Calculated properties

1. hcp Zr, +2.25% shear strain between [0001] and [1-100]: EAM (force field) (remark: without LO-TO splitting) highest phonon wavenumber at q = 0 (without LO–TO splitting) 170 1/cm
2. wurtzite CdS in P63mc: DFT (PBE) average volume per atom 26.6 Å3/atom [experiment: volume 25.12 Å³/atom (diffraction)]
3. NiIn3 in Pm-3m, cubic: PET-OMat-S (machine-learned potential) (remark: without LO-TO splitting) highest phonon wavenumber at q = 0 (without LO–TO splitting) 152 1/cm
4. CdZnSe2 in P-4m2, tetragonal: DFT (PBEsol) formation energy -0.60 eV atom⁻¹
5. WSiC2 in P3m1, trigonal: MACE-MPA-0 (machine-learned potential) average volume per atom 11.5 Å3/atom
6. SnO2 in P4_2/nmc, tetragonal: DFT (r2SCAN) (remark: doubtful: the cell is unstable against strain in DFT) c11 295.8 GPa, c12 279.1 GPa, c13 72.45 GPa, c33 213.0 GPa, c44 -27.83 GPa
7. LiPbP in P4_2/mmc, tetragonal: DFT (PBEsol) (remark: without LO-TO splitting) highest phonon wavenumber at q = 0 (without LO–TO splitting) 591 1/cm
8. Ho2RhCoNi2 in Pnma, orthorhombic: DFT (PBE) formation energy -0.38 eV atom⁻¹
9. NaLiC2 in C2: DFT (PBE) formation energy 0.08 eV atom⁻¹
10. TiPtSi2 in Pmn2_1, orthorhombic: DFT (PBE) average volume per atom 15.5 Å3/atom
11. AlB7N8 in Cmm2, orthorhombic, -2% uniaxial strain along [001]: GFN1-xTB (tight binding) (remark: doubtful: it relaxed to a cell whose proportions differ from the given one's by over 8%) CBM effective mass 1.19 mₑ
12. rock-salt MgO, -0.8% uniaxial strain along [111]: DFT-LDA average volume per atom 9.0 Å3/atom [experiment: unstrained MgO (Fm-3m): volume 9.35 Å³/atom (300 K, diffraction)]
13. HfGeO4 in Cmmm, orthorhombic: BLYP frequency of the lowest Γ-point optical mode (negative values denote imaginary frequencies) 137.2 1/cm, mean electronic dielectric constant ε∞ 4.732, long-wavelength refractive index n∞ averaged over polarisation directions 2.175
14. MgZnO2 in R-3m, rhombohedral, R-3m order with 38% unlike pairs: DFT (PBE) formation energy -2.01 eV atom⁻¹
15. ZrNBr, sheet: DFT (PBEsol) E_vac − E_CBM 4.57 eV
16. NiAgCu2 in P-3m1: EAM (force field) frequency of the lowest Γ-point optical mode (negative values denote imaginary frequencies) 51.86 1/cm